At the GFN1-xTB (tight binding) level, α-Ti (space group P63/mmc, hexagonal) shows an elastic constant C44 of 46.86 GPa, a Voigt-Reuss-Hill Poisson ratio ν_VRH of 0.337, an isotropic aggregate VP of 7.231 km s⁻¹, a polycrystalline transverse sound velocity of 3.587 km s⁻¹ and a ΘD (elastic) of 454.9 K. Experimentally, Ti (P63/mmc) has a C44 of 46.7 GPa (single crystal, 300 K), a Poisson's ratio of 0.33 (α (hcp), 293 K), a longitudinal speed of sound of 6260 m/s, or 6.26 km/s (hcp), a transverse speed of sound of 3.12 km/s (at room temperature) and a Debye temperature of 420 K (hcp, determined near 4 K).

According to DFT-LDA, OsPb (space group P213, cubic) has a lowest Γ-point phonon frequency excluding acoustic modes (imaginary reported as negative) of 36.10 cm^-1.

At the DFT-LDA level, ordered Si0.5Sn0.5 (space group P63/mmc, hexagonal) shows a volume per atom of 21.4 A^3/atom.

At the DFT-LDA level, W3MoTe8 (space group P-6m2) shows a calculated E_gap of 0.73 eV.

According to PET-MAD-S 1.6 (machine-learned potential), a two-dimensional structure of TaS2 (strained +1.5% along both in-plane axes) (remark: without LO-TO splitting) has a top zone-centre optical mode of 352 cm^-1.

According to DFT (PBEsol), In2YAlN4 (space group Pm, monoclinic) has a conduction-band effective mass of 0.14 mₑ.

According to DFT (PBEsol), ZnO (space group Cmc21, orthorhombic) has a mass per unit volume of 5.697 g/cm3, an average nearest-neighbor distance of 1.973 Å, an a-axis lattice constant of 3.238 Å, a length of lattice vector b of 5.607 Å, a c of 5.225 Å and an average of the 4 shortest interatomic distances from the Zn site of 1.975 Å. As measured, ZnO (zincite, P63mc) has a density of 5.61 g/cm³.

According to PBE0@PBE, Mo2Se3Te (space group P3m1) (+0.5% biaxial strain in the (0001) plane) has a calculated Eg (direct) of 2.300 eV. As measured, Mo2Se3Te (alloy, P63/mmc) has an optical gap of 1.42 eV (1 layer, photoluminescence peak).

At the r2SCAN meta-GGA level, BaTaO3 (space group Pm-3m, cubic) shows a volume per atom of 13.7 A^3/atom.

At the DFT-LDA level, SiGe7 (space group Amm2) shows a volume per atom of 21.5 A^3/atom.

At the PET-OMat-S (machine-learned potential) level, CoPtSi4 (space group R-3m) shows a G_VRH of 41.80 GPa, a polycrystalline Young's modulus (Hill) of 114.9 GPa, an elastic constant C11 of 218.3 GPa, an elastic constant C12 of 113.9 GPa, an elastic constant C13 of 119.2 GPa and an elastic constant C33 of 226.9 GPa.

At the WC level, ScCu2InO4 (space group C2/m, monoclinic) shows a calculated E_gap of 1.14 eV.

According to EAM (force field), Fe2Co2PtAu3 (space group P4mm, tetragonal) has an elastic constant C44 of 82.42 GPa.

At the DFT (PBEsol) level, Cd6S3Se2Te (space group Cm, monoclinic) shows a conduction-band effective mass of 0.07 mₑ.

According to AM05, Ag2Cu3 (space group R-3m, rhombohedral) has a density of states within about 0.2 eV of the Fermi energy of 0.289 states/eV per atom.

According to PET-MAD-S 1.6 (machine-learned potential), SnPbSi6 (space group R3m, rhombohedral) (using the SnGeSi6 cell parameters) has a bulk modulus of 96 GPa.

At the DFT (PBEsol) level, BaSrMo2O6 (space group P4/mmm, tetragonal) (+2% isotropic strain within the (110) plane) shows an a-axis lattice constant of 3.998 Å, a c of 8.131 Å, a mass per unit volume of 6.558 g/cm3, an average nearest-neighbor distance of 2.161 Å, a shortest O–X distance (X in the first shell) of 1.998 Å and a longest O bond length in the first coordination shell of 2.067 Å.

According to DFT (PBE), ordered MnS0.5Se0.5 (space group P-6m2, hexagonal) (remark: doubtful) has a density of states within about 0.2 eV of the Fermi energy of 0.199 states/eV per atom.

At the r²SCAN+rVV10 level, ZrTi3O8 (space group C222) (+1% uniaxial strain along [010]) shows a conduction-band effective mass of 0.71 mₑ.

According to optB88-vdW, GeSc2Se2Te2 (space group I-4m2, tetragonal) (remark: doubtful: the gap is so narrow that the bands may be crossed or inverted) has a calculated Eg (direct) of 0.274 eV.

According to DFT (PBE), Ba2MnCrO6 (space group P4/mmm, tetragonal) (remark: not the ground state) has a density of states within about 0.2 eV of the Fermi energy of 0.460 states/eV per atom, a spin polarization ratio near the Fermi energy of 99.83 % and a maximum site-projected spin moment of 2.949 Bohr magnetons.

According to r2SCAN meta-GGA, Mg2SnSiO6 (space group R3, rhombohedral) (+1.5% isotropic strain within the (0001) plane) has a calculated Eg (direct) of 4.246 eV.

According to DFT (PBEsol), ordered AlP0.25As0.75 (space group Pmm2, orthorhombic) (-2.4% isotropic strain within the (001) plane) has a volume per atom of 21.8 A^3/atom.

At the PET-OMat-S (machine-learned potential) level, RuCoNi (space group P3m1, trigonal) (+2% isotropic strain within the (0001) plane) shows a strain energy of 13.60 meV/atom and a mean biaxial stress (tension positive) of 8.670 GPa.